Simulation summary

At the DFT-PBE level, rock salt KF shows a volume of 20 Å³/atom. In experiments on it, the volume is 19.11 Å³/atom (diffraction).

At the MS2 level, CuAl [Pm-3m] shows a density of states within about 0.2 eV of the Fermi level of 0.309 states/eV per atom and a mean Fermi velocity of 8.687 10⁵ m/s.

At the SevenNet-0 (machine-learned potential) level, TaSiC2 [P-4m2] shows an elastic constant C44 of 58.04 GPa, a Poisson's ratio (Hill average) of 0.352, a longitudinal speed of sound in a polycrystal of 5.300 km/s, a transverse speed of sound in a polycrystal of 2.532 km/s and an elastic Debye temperature of 367.4 K.

At the DFT-r2SCAN level, zinc blende AlP [F-43m] shows a volume of 21 Å³/atom.

According to GLLB-SC, MgZn2S3 [I-4m2] has a mean electron mass of 0.24 m_e.

According to RPBE, NiGa2 [P-3m1] (on the lattice of NiAl2) has a density of states within about 0.2 eV of the Fermi level of 0.431 states/eV per atom.

According to DFT-PBEsol, antifluorite Mg2Sn (remark: without LO-TO splitting) has a top optical phonon of 217 cm-1. When it is measured, the highest zone-centre phonon is 221 cm⁻¹ (antifluorite, ceramic, 300 K, Raman spectroscopy).

At the GW (G0W0@PBE) level, BN [F-43m] (+2% biaxial strain in the (001) plane, other dimensions held) shows a calculated band gap of 5.6 eV. Measurements on unstrained BN (zincblende, F-43m) find a band gap of 6.4 eV (300 K, indirect).

According to GFN1-xTB (tight binding), tetragonal PtS (+1% uniaxial strain along [001]) (remark: doubtful: it relaxed to a cell whose proportions differ from the given one's by over 8%) has an energy relative to the unstrained cell of 0.520 meV/atom and a uniaxial stress, positive in tension of 0.859 GPa.

According to rSCAN, B3 BeSe (-2.25% biaxial strain in the (001) plane) has a mean electron mass of 0.35 m_e.

At the SCAN level, ZrPtGe [F-43m] (at 12 GPa) shows a volume of 18 Å³/atom. As measured, ZrPtGe (Pnma) at ambient pressure has a volume of 16.91 Å³/atom (295 K, diffraction).

According to LDA+U, ringwoodite (Mg2SiO4) has a mean electron mass of 0.41 m_e.

According to DFT (LDA), CuAu-ordered GaAlN2 (+2.4% biaxial strain in the (001) plane) has a mean electron mass of 0.28 m_e.

According to DFT (LDA), Ga3AlSb4 [R3m] (remark: doubtful: the gap is so narrow that the bands may be inverted) has a hole mass (harmonic mean over directions) of 0.046 m_e.

According to DFT (LDA), rock salt LaP has a volume of 26 Å³/atom. In the lab, LaP (Fm-3m) shows a volume of 27.18 Å³/atom (diffraction).

According to DFT-PBEsol, hexagonal close-packed Lu (+2% uniaxial strain along [0001], other dimensions held) has a phonon-limited resistivity at 300 K of 43 μΩ cm. Experimentally, unstrained Lu (P63/mmc) has a resistivity of 56 μΩ cm.

According to PBE+D3(BJ), 3C-SiC [F-43m] (-1% uniaxial strain along [110]) has a volume of 10 Å³/atom. Experimentally, unstrained SiC (F-43m) has a volume of 10.35 Å³/atom (diffraction).

According to DFT-PBEsol, WMoC [I-4m2] has a bulk modulus of 318 GPa.

At the PBEsol+D3 level, zinc blende AlAs (-2.4% uniaxial strain along [110]) shows a hole mass (harmonic mean over directions) of 0.236 m_e.

At the DFT-PBEsol level, MgZnSe2 [P3m1] (-1% biaxial strain in the (0001) plane) shows a mean electron mass of 0.13 m_e.

According to DFT-r2SCAN, RhRu3 [P-6m2] has a lowest optical phonon at the zone centre (negative if imaginary) of 124.7 cm⁻¹, a resistivity from phonons at 300 K (in the basal plane) of 7.945 μΩ cm, a resistivity from phonons at 300 K (along c) of 11.26 μΩ cm, an electron-phonon coupling constant λ of 0.429 and an electrons' mean free path at 300 K of 7.325 nm.

At the DFT-PBEsol level, D022 NbAl3 [I4/mmm] (remark: doubtful) shows a phonon-limited resistivity at 300 K of 21 μΩ cm.

According to DFT-PBE, Ti2NbCN2 [I4mm] has a calculated band gap of 0.0 eV.

At the DFT-PBEsol level, B1 ScAs (+2% biaxial strain in the (001) plane) shows a density of states within about 0.2 eV of the Fermi level of 0.139 states/eV per atom, a Drude plasma energy (mean over directions) of 2.970 eV, a Drude plasma energy (in the basal plane) of 2.916 eV, a Drude plasma energy (along c) of 3.075 eV, a resistivity times mean free path, ρλ (mean over directions) of 40.32 10⁻¹⁶ Ω m² and a resistivity times mean free path, ρλ (in the basal plane) of 41.60 10⁻¹⁶ Ω m².